Within HSE, YTaO4 [I41/amd, No. 141] is found to have a computed smallest direct gap of 6.05 eV. In the lab, YTaO4 (C2/c) shows an optical gap of 5.0 eV (single crystal, absorption edge from Tauc plots of polarized transmittance).
Within GGA-PBEsol, DyCrB4 [Pbam, No. 55] is found to have an enthalpy of formation of -0.72 eV per atom.
Li2SiS3 [P42/mnm, No. 136] was studied in r²SCAN, where its volume equals 20.4 Å³ per atom.
Within HSE, CdZnAsBr7 [P63mc, No. 186] is found to have a computed energy band gap of 1.93 eV.
RbCrMo2O8 [P-3] was studied in r2SCAN+rVV10, where its incompressibility equals 20 GPa.
Within r2SCAN+rVV10, Tl5Br13 [F23, No. 196] is found to have a volume of 39.1 Å³ per atom.
Within r²SCAN, NaTaN2 [R-3m, No. 166] is found to have a volume of 11.9 Å³ per atom.
Li2ReP [P4/nmm] was studied in r²SCAN, where its volume equals 12.5 Å³ per atom.
Within r²SCAN, CaNiGe [P213, No. 198] is found to have an enthalpy of formation of -0.55 eV per atom.
Na2GaAlTe4 [I-42m, No. 121] was studied in r2SCAN+rVV10, where its theoretical density equals 4.76 g/cc, its ΔE vs. competing phases equals 2 meV atom⁻¹ and its E_coh equals 3.14 eV per atom.
Within r²SCAN, LiNiCuAl [F-43m, No. 216] is found to have a theoretical density of 5.52 g/cc, an E_coh of 3.70 eV per atom and a DOS at EF of 0.38 per eV per atom.
PbSe [Cmcm, No. 63] (gap: HSE06, wavelength: 589, thickness: 500) was studied in r2SCAN+rVV10, where its computed Kane energy parameter of the lowest vertical band-to-band transition equals 2.83 eV.
Within r²SCAN, AlOCl [I4/m, No. 87] is found to have a theoretical density of 2.77 g/cc, a ΔE vs. competing phases of 83 meV atom⁻¹ and an E_coh of 5.12 eV per atom. In the lab, AlOCl (Pmmn) shows a density of 2.6 g/cm³ (powder, X-ray density, X-ray diffraction).
Within r²SCAN, W9In [P4/mmm, No. 123] is found to have a volume of 16.4 Å³ per atom.
LiCa2Tl [Fm-3m, No. 225] was studied in r²SCAN, where its theoretical density equals 4.26 g/cc, its E_coh equals 2.32 eV per atom and its DOS at EF equals 0.503 per eV per atom.
CsKH2 [P4/nmm, No. 129] was studied in r2SCAN+rVV10, where its volume equals 28.3 Å³ per atom.
La3TiAs5 [P63/mcm, No. 193] was studied in r²SCAN, where its magnetization M equals 0.00 Bohr magnetons per atom.
Within r2SCAN+rVV10, BiCu3I6 [P-31m, No. 162] is found to have a theoretical density of 5.95 g/cc, a ΔE vs. competing phases of 17 meV atom⁻¹ and an E_coh of 2.67 eV per atom.
Within r²SCAN, A15 Nb3Ge [Pm-3n] (remark: the magnetic order is undecided) is found to have a largest atomic magnetic moment of 0.09 μB, a magnetic polarization J of 0.09 T, an absolute spin polarisation at the Fermi level of 9 % and a magnetic energy difference ΔE = E_other − EFM (lowest-energy other order) of 1 meV per magnetic atom.
Within r²SCAN, NaSi2BO6 [P1] is found to have an enthalpy of formation of -2.79 eV per atom.
Ni4B3N3 [P3m1, No. 156] was studied in r²SCAN, where its enthalpy of formation equals -0.67 eV per atom.
Within HSE, LiBa4Bi3O12 [Im-3m, No. 229] is found to have a computed energy band gap of 2.09 eV.
Within r²SCAN, VOF2 [Fdd2, No. 43] is found to have a spin polarisation of the current along its most favourable direction of 0.0 %, a maximum altermagnetic splitting ΔE_max of 0.00 eV, an average AM spin splitting of 0.000 eV and an energy by which the lowest altermagnetic ordering is favored over its best non-AM competitor of -2.2 meV per magnetic atom.
Within GGA-PBE, K3Mn2Sb2As2 [P4mm, No. 99] is found to have a theoretical density of 3.47 g/cc, a ΔE vs. competing phases of 115 meV atom⁻¹, an E_coh of 2.70 eV per atom and a DOS at EF of 0.64 per eV per atom.